Ta2O5 (space group #65) (-0.8% biaxial strain in the (001) plane) was studied in DFT (PBEsol), where its lattice constant a equals 3.809 Å, its lattice constant b equals 12.90 Å, its lattice constant c equals 3.863 Å, its density equals 7.729 g/cm³, its mean distance to the nearest neighbour equals 1.923 Å and its shortest distance from Ta to its first shell of neighbours equals 1.886 Å. As measured, unstrained Ta2O5 (rhombic) has a density of 8.2 g/cm³.
Within DFT (PBE), Sc2GaN3 (space group #71) (remark: without LO-TO splitting) is found to have a highest zone-center phonon frequency of 578 cm⁻¹.
H2ZrTeO6 (space group #148) (at 8 GPa) was studied in PET-MAD-S 1.6 (machine-learned potential), where its volume equals 8.9 Å³ per atom.
Hf3ZrTi2N6 (space group #2) (+0.8% biaxial strain in the (001) plane) was studied in DFT-LDA, where its computed band gap equals 0.00 eV.
Sn2Sb2Se5 (space group #8) (-3% uniaxial strain along [100], other dimensions held) was studied in r2SCAN meta-GGA, where its energy relative to the unstrained cell equals 5.502 meV/atom and its uniaxial stress, positive in tension equals -2.008 GPa.
PtNi3Si4 (space group #6) was studied in DFT-LDA, where its density of states within about 0.2 eV of the Fermi level equals 0.267 states/eV per atom.
Within DFT (PBEsol), NbW7 (space group #10) is found to have a density of 18.02 g/cm³, a mean distance to the nearest neighbour of 2.729 Å, a lattice constant a of 2.740 Å, a lattice constant b of 8.969 Å, a lattice constant c of 5.253 Å and a β of the conventional cell of 100.0 °.
Mg3SSeTe (space group #156) was studied in DFT (PBE), where its static dielectric constant equals 7.6.
Within WC, ordered Ga0.5In0.5N (space group #123) is found to have a density of states at the Fermi level of 0.133 states/eV per atom.
Within DFT (PBEsol), Zr2W2C3 (space group #160) is found to have a density of states within about 0.2 eV of the Fermi level of 0.436 states/eV per atom.
Within DFT (PBE), BaPbF2Cl2 (space group R-3m) is found to have a formation energy of -2.30 eV per atom.
InGa2AlAs4 (space group R3m) (-2% uniaxial strain along [0001]) was studied in PET-MAD-S 1.6 (machine-learned potential), where its volume equals 23.9 Å³ per atom.
NbVAsP (space group Imm2) was studied in PET-OMat-S (machine-learned potential), where its lowest optical phonon at the zone centre (negative if imaginary) equals 175.0 cm⁻¹.
Within RPBE+D3, rutile SnO2 (space group #136) is found to have an energy relative to the C2221 structure of -377.4 meV/atom.
NaInCl4 (space group #166) was studied in DFT (PBEsol) (remark: doubtful), where its hole mass (harmonic mean over directions) equals 1.782 m_e.
AlB5N6 (space group Amm2) was studied in GFN1-xTB (tight binding) (remark: doubtful: it relaxed to a cell whose proportions differ from the given one's by over 8%), where its hole mass (harmonic mean over directions) equals 1.803 m_e.
YBiV2O8 (space group #119) (+1.5% biaxial strain in the (110) plane) was studied in CHGNet 0.3.0 (machine-learned potential), where its volume equals 14.5 Å³ per atom.
Within PET-OMat-S+D3(BJ) (machine-learned potential), Mo2SSe3 (space group P-3m1) (P-3m1 order with 20% unlike pairs) is found to have an energy relative to the P3m1 order of -0.274 meV/atom.
Within DFT (PBEsol), Ga3AsSb2 (space group #119) (-1.2% uniaxial strain along [001]) (remark: doubtful: the differences between the cells may be largely numerical noise or rounding) is found to have a lowest optical phonon at the zone centre (negative if imaginary) of 51.52 cm⁻¹.
Within AM05, B1 NaH (-1% biaxial strain in the (001) plane) is found to have a mean electronic relative permittivity of 3.218, a long-wavelength refractive index (mean over directions) of 1.794 and a birefringence (extraordinary less ordinary index) of 0.009. When unstrained NaH (Fm-3m) is measured, the refractive index is 1.47 (at 589 nm, 298 K).
rock-salt LaS (space group Fm-3m) (at 2 GPa) was studied in DFT (PBE), where its volume equals 24.8 Å³ per atom. When LaS (Fm-3m) at ambient pressure is measured, the volume is 24.24 Å³/atom (diffraction).
Within PBE+D3(BJ), ordered W0.5Mo0.5SSe (space group #6) (+4.5% uniaxial strain along [100]) is found to have a volume of 19.0 Å³ per atom.
SrZrO3 (space group #194) was studied in r2SCAN meta-GGA, where its computed band gap equals 3.91 eV.
cubic perovskite NaMoO3 was studied in DFT-LDA (remark: doubtful), where its density of states within about 0.2 eV of the Fermi level equals 0.200 states/eV per atom.
Within MACE-MPA-0 (machine-learned potential), La2NiTiS6 (space group #225) is found to have a volume of 20.3 Å³ per atom.
Within DFT (PBE), Cu2CoSnSe4 (space group #5) (+2% biaxial strain in the (001) plane) is found to have a net magnetic moment of 0.00 μB per atom.
TlSbSTe (space group #25) was studied in DFT-LDA, where its density of states within about 0.4 eV of the Fermi level equals 0.456 states/eV per atom.
Within r2SCAN meta-GGA, Sr2PbZrO6 (space group #225) is found to have a density of 6.439 g/cm³, a mean distance to the nearest neighbour of 2.248 Å, a lattice constant a of 8.376 Å and a mean distance from the Pb site to its 6 nearest neighbours of 2.126 Å.
NaSc2NbO6 (space group #99) was studied in DFT (PBE), where its density equals 3.791 g/cm³, its mean distance to the nearest neighbour equals 2.017 Å, its lattice constant a equals 3.870 Å, its lattice constant c equals 8.826 Å and its mean distance from the Sc site to its first shell of neighbours equals 2.089 Å.
Within PET-OMat-S (machine-learned potential), Ti3Ni3SiGe2 (space group #189) is found to have a shear modulus (Hill average) of 77.27 GPa, a Young's modulus (Hill average) of 199.3 GPa, an elastic constant C11 of 246.8 GPa, an elastic constant C12 of 102.2 GPa, an elastic constant C13 of 126.9 GPa and an elastic constant C33 of 216.8 GPa.
Within DFT (PBEsol), 3C-GeC (+3% biaxial strain in the (001) plane) is found to have a mean electron effective mass of 0.34 electron masses.
ordered Mg0.25Cd0.25Zn0.5Te (space group #156) was studied in MACE-MPA-0 (machine-learned potential), where its formation energy equals -0.58 eV per atom.